Calculations on trigonal ZnCu2 in No. 164 with r2SCAN meta-GGA yield a bulk modulus K of 140 GPa. Calculations on rhombohedral barium hexafluorogermanate (BaGeF6) in No. 166 with r2SCAN+U yield a bulk modulus K of 60 GPa. Calculations on orthorhombic Hf4BN2 in No. 63 with r2SCAN meta-GGA yield a bulk modulus K of 219 GPa. With DFT (PBEsol), we obtain for tetragonal NbZrSrBaO6 in No. 99 a bulk modulus K of 173 GPa. Calculations on orthorhombic AlFeY in No. 74 with r2SCAN meta-GGA yield a bulk modulus K of 82 GPa. With r2SCAN+rVV10, we obtain for tetragonal Ag4NaF5 in No. 87 a bulk modulus K of 74 GPa. With DFT (PBEsol), we obtain for tetragonal CrVC2 in No. 123 a bulk modulus K of 315 GPa. With r2SCAN meta-GGA, we obtain for orthorhombic CdHgOSe in No. 29 a bulk modulus K of 61 GPa. With r2SCAN+rVV10, we obtain for triclinic FeKAs2O7 in No. 2 a bulk modulus K of 47 GPa. With r2SCAN meta-GGA, we obtain for tetragonal ordered BeTe0.5Se0.5 in No. 122 a bulk modulus K of 68 GPa. Calculations on CsCl-type CoTi with r2SCAN+rVV10 yield a bulk modulus K of 165 GPa. In the lab, it shows a bulk modulus of 154 GPa. With r2SCAN+rVV10, we obtain for hexagonal Bi3CuTi5 in No. 193 a bulk modulus K of 117 GPa. With r2SCAN meta-GGA, we obtain for orthorhombic CuYPbS3 in No. 62 a bulk modulus K of 59 GPa. Calculations on hexagonal Al5Ca3Sr4 in No. 194 with r2SCAN+rVV10 yield a bulk modulus K of 23 GPa. With r2SCAN+rVV10, we obtain for orthorhombic GaSeCl in No. 58 a bulk modulus K of 23 GPa. With r2SCAN meta-GGA, we obtain for orthorhombic PdMgSr in No. 62 a bulk modulus K of 45 GPa. With r2SCAN meta-GGA, we obtain for Ca3HgN in Pm-3m a bulk modulus K of 55 GPa. Calculations on antifluorite dicalcium silicide with r2SCAN meta-GGA yield a bulk modulus K of 39 GPa. Calculations on lithium niobate-type magnesium titanate with r2SCAN+U yield a bulk modulus K of 178 GPa. In the lab, MgTiO3 (R-3) shows a bulk modulus of 161 GPa (single crystal, high-pressure single-crystal X-ray diffraction). Calculations on rhombohedral MoCa3O6 in No. 146 with r2SCAN meta-GGA yield a bulk modulus K of 116 GPa. Calculations on triclinic V2TiO4 in No. 2 with r2SCAN+U+rVV10 yield a bulk modulus K of 169 GPa. With r2SCAN meta-GGA, we obtain for orthorhombic CaB4S7 in No. 31 a bulk modulus K of 59 GPa. Calculations on orthorhombic In2RhLa in No. 63 with r2SCAN meta-GGA yield a bulk modulus K of 81 GPa. With r2SCAN meta-GGA, we obtain for monoclinic AlGa2Fe6 in No. 12 a bulk modulus K of 144 GPa.